First-principles data

Within MS2, CaDyN2NbO4Ti (space group P21, no. 4) is found to have a volume per atom of 12 Å3/atom.
Within PBEsol, Al4CuScSiTi (space group Pmm2, no. 25) is found to have a volume per atom of 15 Å3/atom.
Within HSE06, Gd2Y2O4TeF2 (space group I4/mmm) is found to have a volume per atom of 16 Å3/atom.
Al2Zr3O6(BO3)2 (space group R-3) was studied in r2SCAN, where its volume per atom equals 10 Å3/atom.
Zr2TiAu4 (space group I4/mmm) was studied in r2SCAN, where its volume per atom equals 19 Å3/atom.
Experimentally, Ba2O4Zr (I4/mmm) has a volume of 17.16 Å³/atom (diffraction). Within r2SCAN+rVV10, K2NiF4-type Ba2O4Zr is found to have a volume per atom of 17 Å3/atom.
Cu2O4Pd (space group Imma, no. 74) was studied in r2SCAN+U, where its volume per atom equals 11 Å3/atom.
Within r2SCAN, BiO12Tm6 (space group R-3, no. 148) is found to have a volume per atom of 13 Å3/atom.